## SbTaS2Se2 (P-6m2)
PBE+D3(BJ) results
volume: 21.8 Å³ per atom

## Ni<sub>7</sub>Si<sub>4</sub> (P-6m2)
DFT-LDA results
volume: 10.8 Å³ per atom

## LiAuF<sub>6</sub> (R-3), -1.6% biaxial strain in the (0001) plane
DFT (PBEsol) results
lowest optical phonon at the zone centre (negative if imaginary): 111.8 cm⁻¹

## Sn<sub>5</sub>MgO<sub>6</sub> (P4mm)
rev-vdW-DF2 results
calculated band gap: 0.69 eV

## FeIrNi<sub>2</sub> (Pmm2), at 3 GPa
DFT (PBE) results
volume: 12.0 Å³ per atom

## MgAc<sub>4</sub>HgGe<sub>2</sub> (R-3m)
DFT (PBEsol) results
formation energy: -0.43 eV per atom

## Pt<sub>3</sub>PdGeSi<sub>3</sub> (Pm)
DFT (PBEsol) results
density of states within about 0.2 eV of the Fermi level: 0.243 states/eV per atom

## CdCl<sub>2</sub> (R-3m), -0.75% biaxial strain in the (0001) plane
r²SCAN+D3(BJ) results
volume: 24.5 Å³ per atom
lab value: unstrained CdCl2 (R-3m): volume = 24.94 Å³/atom (diffraction)

## Ga<sub>3</sub>P<sub>2</sub>As (P3m1), at 2 GPa
DFT (PBEsol) results
change in volume: -2.347 %

## Sr<sub>6</sub>Y<sub>2</sub>Cr<sub>4</sub>O<sub>15</sub> (C2)
PBE+U results
largest spin moment on one atom: 2.880 μB

## MgCdZnO3 (P3m1), +2% biaxial strain in the (11-20) plane, other dimensions held
DFT (PBEsol) results
remark: doubtful
static dielectric constant: 23.2

## Hg<sub>2</sub>SeTe (P-4m2), on the lattice of Cd2SeTe
DFT (PBE) results
remark: doubtful
elastic constant C44: 14.49 GPa
Poisson's ratio (Hill average): 0.385
longitudinal speed of sound in a polycrystal: 2.726 km/s
transverse speed of sound in a polycrystal: 1.180 km/s
elastic Debye temperature: 123.7 K

## CdZn<sub>2</sub>O<sub>3</sub> (P3m1)
DFT (r2SCAN) results
calculated band gap: 0.45 eV

## MgZn6O7 (C2/m)
MACE-MPA-0 (machine-learned potential) results
formation energy: -1.63 eV per atom

## Fe2AlO4 spinel (Fd-3m), +1.5% biaxial strain in the (111) plane
DFT (PBEsol) results
calculated band gap: 0.00 eV

## PtNi<sub>3</sub>GeSi<sub>3</sub> (Pm), +1% biaxial strain in the (001) plane
DFT (PBE) results
calculated band gap: 0.00 eV

## beta-Mg<sub>3</sub>As<sub>2</sub> (P-3m1)
PW91 results
formation energy: -0.66 eV per atom
lab value: Mg3As2 (phase not stated): formation enthalpy = -0.77 eV/atom (298 K)

## CuCl<sub>2</sub> (Fm-3m)
PBE+D3(BJ) results
volume: 18.8 Å³ per atom
lab value: CuCl2 (C2/m): volume = 21.92 Å³/atom (diffraction)

## orthorhombic tridymite (SiO<sub>2</sub>) (C222<sub>1</sub>), +3% uniaxial strain along [010]
PBE+D4 results
calculated smallest direct gap: 6.286 eV
lab value: unstrained SiO2 (P42/mnm): optical gap = 8.75 eV (single crystal, 290 K, optical absorption threshold)

## BaCaTi<sub>2</sub>O<sub>6</sub> (P4mm), +1% uniaxial strain along [110]
rigid-ion Morse (force field) results
remark: doubtful
energy relative to the unstrained cell: 0.953 meV/atom
uniaxial stress, positive in tension: 2.494 GPa

## WMoB<sub>4</sub> (P-3m1), +2.4% biaxial strain in the (0001) plane
DFT (PBEsol) results
volume: 9.4 Å³ per atom

## In2CrF5 (Cmcm)
PBE+U results
volume: 20.6 Å³ per atom

## MgZnW<sub>2</sub>O<sub>8</sub> (P2), -1% uniaxial strain along [001]
DFT (PBEsol) results
mean electron effective mass: 1.61 electron masses

## Ba<sub>2</sub>HfPbO<sub>6</sub> (P4/mmm)
MACE-MPA-0 (machine-learned potential) results
formation energy: -2.67 eV per atom